Simulation summary

We ran r2SCAN meta-GGA on Ca2H3NO6 (space group P-62m) and found that its lattice parameter along the a axis is 6.325 angstrom, its length of lattice vector c is 3.338 angstrom, its mass density is 2.774 g/cc and its mean nearest-neighbour distance is 1.312 angstrom.
We ran DFT-LDA on orthorhombic ZrSi₃O₈ (space group Cmmm, no. 65) and found that its theoretical energy gap is 2.70 eV.
We ran RPBE+D3 on a 2D sheet of GeSSe (strained +1.6% along both in-plane axes) and found that its energy relative to the unstrained structure is 5.661 meV per atom and its mean in-plane 2D stress (positive = tensile) is 1.514 N/m.
We ran DFT (PBE) on CoNiSi (space group F-43m) and found that its electronic DOS g(E_F) is 1.916 states/eV per atom, its avg. Fermi velocity v_F is 1.550 10⁵ m/s, its degree of spin polarisation around E_F is -73.37 % and its maximum local spin moment is 1.382 μB.
When hexagonal cobalt silicide (Co₇Si₄) (space group P6̄m2, no. 187) is calculated with DFT (PBE), the cell volume per atom is 11.3 Å^3/atom.
We ran DFT (PBEsol) on hexagonal zirconium molybdenum nitride (ZrMoN₂) (space group P6̄m2, no. 187) (external pressure of 5 GPa) and found that its lattice parameter along the a axis is 2.962 angstrom, its length of lattice vector c is 5.537 angstrom, its mass density is 8.496 g/cc, its mean nearest-neighbour distance is 2.166 angstrom, its d_min(Mo–first shell) is 2.130 angstrom and its d_max from Mo to its first coordination shell is 2.130 angstrom.
We ran HSE06@PBE on monoclinic As₂S₃ (arsenic(III) sulfide) (space group C2/m, no. 12) (using the As₂Se₃ cell parameters) and found that its theoretical minimum direct band gap is 1.398 eV. Measurements on unstrained As2S3 (phase not stated) find a smallest direct gap of 2.9 eV (single crystal, 10 K, strong direct-transition edge, optical absorption).
We ran DFT (PBE) on a 2D sheet of SnTa₂S₄Se₂ and found that its theoretical energy gap is 0.00 eV.
We ran B3LYP on O3-potassium chromium disulfide and found that its theoretical energy gap is 2.78 eV.
We ran DFT-LDA on orthorhombic K₂Te₃ (potassium tritelluride) (space group Pnma, no. 62) and found that its formation energy from the elements is -0.73 eV atom⁻¹.
We ran PBE+D3 on Bi3SbTe6 (space group R3m) (-0.8% biaxial strain in the (0001) plane) and found that its cell volume per atom is 34.2 Å^3/atom.
We ran DFT (PBEsol) on tetragonal zirconium vanadium carbide (ZrVC₂) (space group P4/mmm, no. 123) (using the ZrTaC₂ cell parameters) (remark: doubtful) and found that its out-of-plane (c-axis) ρλ product is 8.425 10⁻¹⁶ Ω m².
When TaNb2VO10 (space group Pm) (-0.75% biaxial strain in the (001) plane) is calculated with DFT (PBEsol), the energy relative to the unstrained structure is 1.347 meV per atom and the mean in-plane normal stress in the tension-positive convention is -1.926 GPa.
When hexagonal La₈NiAl₃ intermetallic (space group P6₃mc, no. 186) is calculated with DFT (PBE), the formation energy from the elements is -0.26 eV atom⁻¹.
When orthorhombic ordered ZrTa₀.₅Nb₀.₅N₂ (space group Pmm2, no. 25) is calculated with PET-MAD-S 1.6 (machine-learned potential), the cell volume per atom is 11.3 Å^3/atom.
When CdSnMg2O4 (space group Imm2) is calculated with DFT (PBEsol), the direction-averaged hole mass m_h (harmonic mean) is 0.442 mₑ.
We ran MS2 on hexagonal YNi₂Al₃ intermetallic (space group P6/mmm, no. 191) and found that its electronic DOS in a window of about ±0.4 eV centered on the Fermi energy is 0.471 states/eV per atom.
When tetragonal PbTiO3 (space group P4mm) (at 8 GPa) is calculated with r2SCAN meta-GGA, the cell volume per atom is 12.0 Å^3/atom. Measurements on PbTiO3 (P4mm) at ambient pressure find a volume of 12.63 Å³/atom (diffraction).
We ran DFT-LDA on Zn4SeS3 (space group P-43m) and found that its isotropic Poisson ratio (VRH) is 0.311, its longitudinal wave speed c_L in a polycrystal is 5.287 km/s, its transverse elastic wave velocity in the polycrystal is 2.768 km/s and its elastic Debye temperature θ_D is 342.8 K.
We ran DFT (PBEsol) on orthorhombic TlCl (thallium(I) chloride) (space group Cmcm, no. 63) (+1% isotropic strain within the (100) plane) and found that its lattice parameter along the a axis is 4.148 angstrom, its unit-cell parameter b is 12.00 angstrom, its length of lattice vector c is 4.710 angstrom, its mass density is 6.793 g/cc, its mean nearest-neighbour distance is 2.959 angstrom and its d_min(Tl–first shell) is 2.959 angstrom. Experiment gives unstrained TlCl (Pm-3m) a density of 7.02 g/cm³.
We ran PET-MAD-S 1.6 (machine-learned potential) on monoclinic aluminum tantalum carbide (Al₂Ta₃C₅) (space group C2/m, no. 12) and found that its incompressibility is 277 GPa.
We ran PET-OMAD-S (machine-learned potential) on rhombohedral ordered Ge₁.₅Si₁.₅N₄ (space group R3̄m, no. 166) (+1.2% [0001] uniaxial strain) and found that its cell volume per atom is 9.2 Å^3/atom.
We ran DFT (PBEsol) on trigonal indium gallium aluminum arsenide (InGaAlAs₃) (space group P3m1, no. 156) (using the InGaAlSb₃ cell parameters) and found that its mean nearest-neighbour distance is 2.665 angstrom and its As-site bond length averaged over the 4 nearest neighbours is 2.716 angstrom.
When monoclinic In₅N₂P₃ (space group Cm, no. 8) (-3% isotropic strain within the (112̄0) plane) is calculated with PET-OMat-S (machine-learned potential), the energy relative to the unstrained structure is 17.55 meV per atom and the mean in-plane normal stress in the tension-positive convention is -4.334 GPa.
When orthorhombic Ag₃As (silver arsenide) (space group Pmm2, no. 25) (+2% isotropic strain within the (001) plane) is calculated with r2SCAN meta-GGA, the electronic DOS in a window of about ±0.2 eV centered on the Fermi energy is 0.302 states/eV per atom, the avg. Fermi velocity v_F is 7.341 10⁵ m/s, the energy relative to the unstrained structure is 3.960 meV per atom and the mean in-plane normal stress in the tension-positive convention is 1.735 GPa.
When orthorhombic MnCoPdCu intermetallic (space group Pmm2, no. 25) is calculated with DFT (PBE), the mass density is 8.958 g/cc, the mean nearest-neighbour distance is 2.538 angstrom, the lattice parameter along the a axis is 2.691 angstrom, the unit-cell parameter b is 3.731 angstrom, the length of lattice vector c is 5.241 angstrom and the Cu-site bond length averaged over the 12 nearest neighbours is 2.633 angstrom.
When HgCdSSe (space group Pmm2) is calculated with DFT (PBEsol), the lattice parameter along the a axis is 4.235 angstrom, the unit-cell parameter b is 4.241 angstrom, the length of lattice vector c is 5.980 angstrom, the mass density is 6.556 g/cc and the mean nearest-neighbour distance is 2.567 angstrom.
We ran TPSS on orthorhombic tantalum iridium silicide (TaIrSi₂) (space group Pmc2₁, no. 26) and found that its formation energy from the elements is -0.33 eV atom⁻¹.
We ran DFT (PBEsol) on orthorhombic ordered MnSe₀.₅Te₀.₅ (space group C222, no. 21) and found that its cell volume per atom is 25.6 Å^3/atom.
We ran HSE06@PBE on Ta3NbO10 (space group Pm) (+3% shear strain between [100] and [001]) and found that its theoretical energy gap is 4.00 eV.
When Cu2Co2AsSb (space group P4mm) (+1.5% uniaxial strain along [110]) is calculated with DFT (PBE), the average strain perpendicular to the loading direction is -0.413 %.
When CdZn3O4 (space group P3m1) (+1.5% biaxial strain in the (0001) plane) is calculated with DFT (PBEsol), the lattice parameter along the a axis is 3.343 angstrom, the length of lattice vector c is 10.72 angstrom, the mass density is 5.960 g/cc, the mean nearest-neighbour distance is 1.992 angstrom, the d_min(Cd–first shell) is 2.145 angstrom and the d_max from Cd to its first coordination shell is 2.212 angstrom.